Computed values

PBEsol run on CuAlTi2 in P4mm, #99 finished: product of resistivity and electron mean free path in the ab plane = 9.747 10⁻¹⁶ Ω m², ρλ figure of merit for c-axis transport = 20.43 10⁻¹⁶ Ω m²
PBEsol run on hexagonal PdTe finished: product of resistivity and electron mean free path in the ab plane = 11.56 10⁻¹⁶ Ω m², ρλ figure of merit for c-axis transport = 6.884 10⁻¹⁶ Ω m²
PBE run on AlNbN2 in P3m1, #156, using the WAlN2 cell parameters finished: product of resistivity and electron mean free path in the ab plane = 15.91 10⁻¹⁶ Ω m², ρλ figure of merit for c-axis transport = 12.74 10⁻¹⁶ Ω m²
PBEsol run on TaTiGe2 in P4/mmm, #123 finished: product of resistivity and electron mean free path in the ab plane = 8.959 10⁻¹⁶ Ω m², ρλ figure of merit for c-axis transport = 9.600 10⁻¹⁶ Ω m²
PBE run on Li2Ba in P6/mmm, #191, using the BaAu2 cell parameters finished: product of resistivity and electron mean free path in the ab plane = 15.29 10⁻¹⁶ Ω m², ρλ figure of merit for c-axis transport = 26.26 10⁻¹⁶ Ω m²
PBE run on MoAg in P4/nmm, on the lattice of ZrAg finished: product of resistivity and electron mean free path in the ab plane = 9.324 10⁻¹⁶ Ω m², ρλ figure of merit for c-axis transport = 14.49 10⁻¹⁶ Ω m²
PBEsol run on GaAgTe2 in R-3m, #166 finished: product of resistivity and electron mean free path in the ab plane = 10.77 10⁻¹⁶ Ω m², ρλ figure of merit for c-axis transport = 12.23 10⁻¹⁶ Ω m²
PBEsol run on D022 Al3Ti in I4/mmm, #139 finished: product of resistivity and electron mean free path in the ab plane = 14.02 10⁻¹⁶ Ω m², ρλ figure of merit for c-axis transport = 14.75 10⁻¹⁶ Ω m²
PBE+D3(BJ) run on HfTe2 in P-3m1, #164, under an applied pressure of 4 GPa finished: product of resistivity and electron mean free path in the ab plane = 18.13 10⁻¹⁶ Ω m², ρλ figure of merit for c-axis transport = 56.48 10⁻¹⁶ Ω m²
PBEsol run on TaAgCo2 in P4/mmm, on the lattice of TaRuCo2 finished: product of resistivity and electron mean free path in the ab plane = 33.07 10⁻¹⁶ Ω m², ρλ figure of merit for c-axis transport = 28.71 10⁻¹⁶ Ω m²
PBEsol run on CuNiAl in I4mm, #107 finished: product of resistivity and electron mean free path in the ab plane = 7.181 10⁻¹⁶ Ω m², ρλ figure of merit for c-axis transport = 7.723 10⁻¹⁶ Ω m²
PBEsol run on AlCuCoTi in P4mm, #99 finished: product of resistivity and electron mean free path in the ab plane = 9.575 10⁻¹⁶ Ω m², ρλ figure of merit for c-axis transport = 15.29 10⁻¹⁶ Ω m²
PBE run on Al3Ni in I4/mmm, #139 finished: product of resistivity and electron mean free path in the ab plane = 7.171 10⁻¹⁶ Ω m², ρλ figure of merit for c-axis transport = 7.843 10⁻¹⁶ Ω m²
AM05 run on AlRe2 in I4/mmm, #139 finished: product of resistivity and electron mean free path in the ab plane = 11.13 10⁻¹⁶ Ω m², ρλ figure of merit for c-axis transport = 13.80 10⁻¹⁶ Ω m²
PBEsol run on hcp Li in P63/mmc, #194 finished: product of resistivity and electron mean free path in the ab plane = 9.790 10⁻¹⁶ Ω m², ρλ figure of merit for c-axis transport = 9.333 10⁻¹⁶ Ω m², ν_VRH = 0.352, longitudinal sound velocity v_l (polycrystalline) = 5.868 km s⁻¹, transverse elastic wave velocity in the polycrystal = 2.806 km s⁻¹, elastic Debye temperature θ_D = 345.8 K [lab value: Debye temperature = 355 K (hcp, calorimetric, low-temperature limit); Li (Im-3m): transverse speed of sound = 2.3 km/s (polycrystal, 295 K, ultrasonic pulse-echo); Li (bcc, Im-3m): Poisson's ratio = 0.36 (298 K); Li (phase not stated): longitudinal speed of sound = 6030 m/s (83 K)]
PBE+D3(BJ) run on 1T-PtSe2, under an applied pressure of 1 GPa finished: product of resistivity and electron mean free path in the ab plane = 26.45 10⁻¹⁶ Ω m², ρλ figure of merit for c-axis transport = 30.18 10⁻¹⁶ Ω m²
PBEsol run on Ag2Y in I4/mmm, #139 finished: product of resistivity and electron mean free path in the ab plane = 14.99 10⁻¹⁶ Ω m², ρλ figure of merit for c-axis transport = 17.74 10⁻¹⁶ Ω m²
PBE run on hcp Hf finished: product of resistivity and electron mean free path in the ab plane = 15.16 10⁻¹⁶ Ω m², ρλ figure of merit for c-axis transport = 11.75 10⁻¹⁶ Ω m²
PBE run on α-Pd3Nb finished: product of resistivity and electron mean free path in the ab plane = 11.52 10⁻¹⁶ Ω m², ρλ figure of merit for c-axis transport = 19.41 10⁻¹⁶ Ω m²
PBEsol run on Cu2La in P6/mmm, #191 finished: product of resistivity and electron mean free path in the ab plane = 9.535 10⁻¹⁶ Ω m², ρλ figure of merit for c-axis transport = 15.96 10⁻¹⁶ Ω m²
PBE run on AlAgPtIr in P4mm, #99, using the CoPtAgAl cell parameters finished: product of resistivity and electron mean free path in the ab plane = 8.350 10⁻¹⁶ Ω m², ρλ figure of merit for c-axis transport = 15.84 10⁻¹⁶ Ω m²
rev-vdW-DF2 run on PdSe2 in P-3m1, #164, using the PdTe2 cell parameters finished: product of resistivity and electron mean free path in the ab plane = 19.86 10⁻¹⁶ Ω m², ρλ figure of merit for c-axis transport = 26.18 10⁻¹⁶ Ω m²
LDA run on Al in I41/amd, #141 finished: product of resistivity and electron mean free path in the ab plane = 5.098 10⁻¹⁶ Ω m², ρλ figure of merit for c-axis transport = 4.288 10⁻¹⁶ Ω m²
PBEsol run on InPb in R-3m, #166 finished: product of resistivity and electron mean free path in the ab plane = 8.725 10⁻¹⁶ Ω m², ρλ figure of merit for c-axis transport = 9.536 10⁻¹⁶ Ω m²
PBE+D3(BJ) run on 1T-TaS2 in P-3m1, #164 finished: product of resistivity and electron mean free path in the ab plane = 9.654 10⁻¹⁶ Ω m², ρλ figure of merit for c-axis transport = 33.92 10⁻¹⁶ Ω m², ΔE relative to 2H = 18.41 meV atom⁻¹
PBEsol run on ordered IrGe0.5Si0.5 in P4/mmm, #123 finished: product of resistivity and electron mean free path in the ab plane = 10.31 10⁻¹⁶ Ω m², ρλ figure of merit for c-axis transport = 6.997 10⁻¹⁶ Ω m²
rev-vdW-DF2 run on CdI2-type NiTe2 finished: product of resistivity and electron mean free path in the ab plane = 12.33 10⁻¹⁶ Ω m², ρλ figure of merit for c-axis transport = 12.60 10⁻¹⁶ Ω m²
PBE run on TiWC in P3m1 finished: product of resistivity and electron mean free path in the ab plane = 51.73 10⁻¹⁶ Ω m², ρλ figure of merit for c-axis transport = 38.23 10⁻¹⁶ Ω m²
PBE run on VTaN in P3m1, #156, using the TaNbN cell parameters finished: product of resistivity and electron mean free path in the ab plane = 11.66 10⁻¹⁶ Ω m², ρλ figure of merit for c-axis transport = 11.64 10⁻¹⁶ Ω m²
PBEsol run on NbSiC2 in R3m, #160 finished: product of resistivity and electron mean free path in the ab plane = 14.73 10⁻¹⁶ Ω m², ρλ figure of merit for c-axis transport = 12.12 10⁻¹⁶ Ω m²
PBEsol run on Al2RhIr in P4/mmm, #123 finished: product of resistivity and electron mean free path in the ab plane = 16.54 10⁻¹⁶ Ω m², ρλ figure of merit for c-axis transport = 20.14 10⁻¹⁶ Ω m², Hill-averaged shear modulus G_H = 103.6 GPa, isotropic Young's modulus in the Voigt–Reuss–Hill (VRH) scheme = 270.4 GPa, second-order elastic constant C11 = 387.2 GPa, second-order elastic constant C12 = 124.8 GPa
PBEsol run on TlIn in R-3m finished: product of resistivity and electron mean free path in the ab plane = 8.515 10⁻¹⁶ Ω m², ρλ figure of merit for c-axis transport = 8.367 10⁻¹⁶ Ω m²